Computed values

KZn2BO3Cl2 (R32, no. 155) by HSE06 → calculated band gap 5.6 eV; vs expt.: optical gap 6.42 eV (UV absorption edge)
aluminum monoxycarbide (R-3m, no. 166) by r2SCAN → calculated band gap 1.2 eV
Si2CGe (P63mc), -2.25% biaxial strain in the (0001) plane by rMGGAC → calculated band gap 0.0 eV
sodium rubidium bismuth sulfide NaRbBi2S4 (C2, no. 5) by SG4 → calculated band gap 1.5 eV
CaZn3SeTe3 (R3m, no. 160), pressurized to 6 GPa by LDA → calculated band gap 1.7 eV
Mg2ZnCdTe4 (Pm), -2.4% biaxial strain in the (001) plane by B1WC → calculated band gap 2.4 eV
YCuSnSe2S (Cc, no. 9), (100)-plane biaxial strain: +2.4% by PBEsol → calculated band gap 1.0 eV
BaAsH (R3m, no. 160) by HSE06 → calculated band gap 1.3 eV
2H-silicon, +0.5% [0001] uniaxial strain by HSE12 → calculated band gap 1.2 eV; vs expt.: unstrained Si (4-layer polytype, P63/mmc): band gap 1.2 eV (optical transmission)
KGaH2 (Cmcm) by PBEsol0 → calculated band gap 2.5 eV
epsilon-dititanium nitride, -0.75% [110] uniaxial strain by HSE06 → calculated band gap 0.0 eV
intermetallic Sc4Au3 (R-3m, no. 166) by BEEF-vdW → calculated band gap 0.0 eV
Ru3AuAl4 (Pmmm) by WC → calculated band gap 0.0 eV
intermetallic MoPt3 (Pmmn, no. 59) by HSE06 → calculated band gap 0.0 eV
PbAsO2I (Cmcm, no. 63) by HSE06 → calculated band gap 2.8 eV
Ag2In2GeO6 (C2/m, no. 12) by vdW-DF3-opt1 → calculated band gap 0.5 eV
Lu2Ga2SiGe3O14 (C2/m, no. 12) by r2SCAN+D3(BJ) → calculated band gap 2.5 eV
potassium sodium scandium selenide KNa2Sc3Se6 (Cm, no. 8) by r2SCAN+D3(BJ) → calculated band gap 1.7 eV
lutetium rhodium hydride LuRhH6 (R-3m, no. 166) by LDA → calculated band gap 0.5 eV
BaSiN2 (I-42d, no. 122), (110)-plane biaxial strain: +1.6% by evGW0@r2SCAN → calculated band gap 3.3 eV; vs expt.: unstrained BaSiN2 (Cmce): band gap 4.1 eV (powder, diffuse reflectance)
hafnium zirconium oxide HfZrO (P3m1, no. 156) by OFR2 → calculated band gap 0.0 eV
intermetallic Sr6Ag3AlSn2 (C2, no. 5) by r2SCAN+D3(BJ)-ATM → calculated band gap 0.0 eV
intermetallic RuGa2 (Fddd, no. 70), (100)-plane biaxial strain: +1% by WC (remark: doubtful: the gap is so narrow that the bands may be crossed or inverted) → calculated band gap 0.0 eV; vs expt.: unstrained RuGa2 (Fddd): optical gap 0.85 eV (300 K, direct)
NiSn4 (I4/mmm), -1.2% biaxial strain in the (001) plane by SCAN → calculated band gap 0.0 eV